Computed values

According to r2SCAN+D3(BJ), H2HgNCl (Pmma) has a volume of 15.0 Å³ per atom.
At the SevenNet-l3i5 (machine-learned potential) level, Nb8Zr (C2/m) shows a volume of 18.9 Å³ per atom.
At the HSE06+D3 level, Na2H6PtO6 (P-3) shows a volume of 8.8 Å³ per atom. Experiment gives it a volume of 9.33 Å³/atom (diffraction).
At the r2SCAN+D3(BJ) level, BaSnO3 (R-3) shows a volume of 16.0 Å³ per atom. Measurements on BaSnO3 (Pm-3m) find a volume of 13.87 Å³/atom (diffraction).
According to HSE06+D3, Sb2Te3 (P-3m1) has a volume of 33.0 Å³ per atom. In experiments on Sb2Te3 (R-3m), the volume is 31.24 Å³/atom (diffraction).
According to r2SCAN+rVV10, Nb4GeSe8 (C2/m) has a volume of 21.6 Å³ per atom.
According to PBEsol, CoCuInBi (Pmn2_1) has a volume of 17.4 Å³ per atom.
According to r2SCAN+SOC, Sr4Au6AlGa (Fmm2) has a volume of 25.2 Å³ per atom.
At the HSE06 level, SrPo (Fm-3m) shows a volume of 40.1 Å³ per atom. When it is measured, the volume is 39.23 Å³/atom (diffraction).
At the SCAN+rVV10 level, CuBC4N4 (P-43m) shows a volume of 15.4 Å³ per atom.
According to MACE-MPA-0 (machine-learned potential), Na2Be5Zn3P6 (Cm) has a volume of 16.2 Å³ per atom.
According to r2SCAN+D4, Ga7Al3 (C2/m) has a volume of 16.7 Å³ per atom.
At the PET-OMAD-S (machine-learned potential) level, Li4Ba2AsP3 (Amm2) shows a volume of 19.9 Å³ per atom.
At the PBEsol level, CdHg2SeTe2 (Cmc2_1) shows a volume of 32.3 Å³ per atom.
At the MACE-MPA-0 (machine-learned potential) level, Cu2ReCo3Si3 (Amm2) (remark: doubtful: it relaxed to a cell whose proportions differ from the given one's by over 8%) shows a volume of 11.6 Å³ per atom.
At the HSE06 level, AuCuS4 (P2/c) shows a volume of 19.2 Å³ per atom.